[r²SCAN+SOC] Sr2CuPdAl6 [Amm2]: V/N = 20.6 Å³/atom
[rVV10] HfZrBr8 [P2]: V/N = 32.1 Å³/atom
[DFT-PBEsol] wurtzite ZnTe [P63mc]: V/N = 27.9 Å³/atom; vs observed: volume 27.59 Å³/atom (diffraction)
[DFT-HSE06] In2CuGa3O6 [C2/m], +1.5% biaxial strain in the (001) plane: V/N = 12.5 Å³/atom
[r²SCAN+SOC] AlGeP [P3m1]: V/N = 21.4 Å³/atom
[MACE-MPA-0 (machine-learned potential)] Ta2CoAl3 [R-3m], at 7.5 GPa: V/N = 14.3 Å³/atom
[GFN1-xTB (tight binding)] wurtzite boron phosphide: V/N = 12.0 Å³/atom; vs observed: BP (F-43m): volume 11.77 Å³/atom (diffraction)
[rVV10] ZrVI6 [P-31m] (remark: not the ground state): V/N = 37.2 Å³/atom
[DFT-HSE06] Ga2Ge [C2/m] (remark: doubtful: the cells may differ in a second way, such as a distortion that only some of them made, so their differences needn't come from the stated change): V/N = 18.7 Å³/atom
[DFT-PBEsol] CdHgTe2 [Pmn21]: V/N = 34.4 Å³/atom
[DFT-r2SCAN] HfZrCu [P4/nmm]: V/N = 18.9 Å³/atom
[DFT-PBEsol] MgZrCo4 [F-43m]: V/N = 12.8 Å³/atom